{"formula": "Cu1 H3 K1", "sg": "I4/mcm", "case": "[110] axis strained uniaxially by +2.4%", "xc": "DFT (PBEsol)", "remark": "doubtful: the cells may differ in a second way, such as a distortion that only some of them made, so their differences needn't come from the stated change; without LO-TO splitting", "highest-frequency Γ mode without LO–TO splitting [cm⁻¹]": 1522}
{"formula": "Cs1 I2 Li1", "sg": "P-3m1", "xc": "DFT (PBE)", "remark": "without LO-TO splitting", "highest-frequency Γ mode without LO–TO splitting [cm⁻¹]": 204}
{"formula": "ferroelectric lithium metaniobate", "sg": "R3c", "case": "at p = 1.5 GPa", "xc": "SevenNet-0+D3(BJ) (machine-learned potential)", "remark": "without LO-TO splitting", "highest-frequency Γ mode without LO–TO splitting [cm⁻¹]": 853, "measured": "LiNbO3 (R-3) at ambient pressure: highest zone-centre phonon = 738 cm⁻¹ (powder, Raman scattering)"}
{"formula": "Se1 Te1 Zn2", "sg": "P3m1", "xc": "PET-MAD-S 1.6 (machine-learned potential)", "remark": "without LO-TO splitting", "highest-frequency Γ mode without LO–TO splitting [cm⁻¹]": 207}